Simulation summary

SnAgBaNaS4 (I-4, no. 82), at 1 GPa by DFT-r2SCAN => lowest optical phonon at the zone centre (negative if imaginary) 33.52 cm⁻¹, mean electronic relative permittivity 5.149, long-wavelength refractive index (mean over directions) 2.269, birefringence (extraordinary less ordinary index) -0.102
AlIn3Sb2As2 (R3m, no. 160), under biaxial strain of +2.4% in the (0001) plane by DFT-HSE06 => calculated band gap 0.0 eV
ZnCuAgGeTe4 (I-4, no. 82), +1.5% biaxial (001) strain at constant perpendicular cell length by DFT-HSE06 (remark: doubtful) => calculated band gap 0.4 eV
chalcopyrite AGSe (I-42d, no. 122), at 6 GPa by B3PW91 => calculated band gap 1.9 eV; vs expt.: AgGaSe2 (I-42d) at ambient pressure: band gap 1.76 eV (single crystal, 295 K, optical absorption edge)
CsRbTe (P4/nmm), +3% biaxial strain in the (001) plane by DFT-HSE06 => calculated band gap 2.5 eV
AuMoZr2 (Fm-3m, no. 225) by DFT-PBEsol => volume 19 Å³ per atom
PbSnS2 (Amm2) by vdW-DF-C09 => lowest optical phonon at the zone centre (negative if imaginary) -38.06 cm⁻¹
HgCdS2 (R3m, no. 160), at the lattice parameters of CdHgSe2 by r2SCANh => calculated band gap 0.8 eV
B4NP2As (R3m, no. 160) by PET-OMat-S (machine-learned potential) => formation energy -0.1 eV per atom
NiTiP (P-6m2, no. 187) by rSCAN => density of states within about 0.2 eV of the Fermi level 0.689 states/eV per atom, mean Fermi velocity 3.116 10⁵ m/s
SnCd4GeO8 (C2/m, no. 12), under biaxial strain of +1.5% in the (010) plane by MACE-MPA-0 (machine-learned potential) (remark: without LO-TO splitting) => highest zone-center phonon 584 cm⁻¹
RaBaTe6 (P-4, no. 81) by mBEEF => hole mass (harmonic mean over directions) 1.611 m_e
Ta2GaC MAX phase (P63/mmc), +2.4% biaxial strain in the (0001) plane by DFT-r2SCAN => lattice constant a 3.181 Å, lattice constant c 13.23 Å, density 12.70 g/cm³, mean distance to the nearest neighbour 2.344 Å, shortest distance from Ta to its first shell of neighbours 2.192 Å, longest distance from Ta to its first shell of neighbours 2.192 Å; vs expt.: unstrained Ta2GaC (MAX phase, P63/mmc): a = 3.1, c = 13.57 Å; unstrained Ta2GaC (P63/mmc): density 13.05 g/cm³ (theoretical density from lattice parameters)
RuSrSi3 (I4mm, no. 107) by PET-OMat-S (machine-learned potential) => formation energy -0.4 eV per atom
dipotassium diselenide (P63/mmc, no. 194) by DD-RSH-CAM => calculated band gap 3.1 eV
zhangpeishanite (BaFCl) by vdW-DF-cx => volume 23 Å³ per atom; vs expt.: volume 23.25 Å³/atom (diffraction)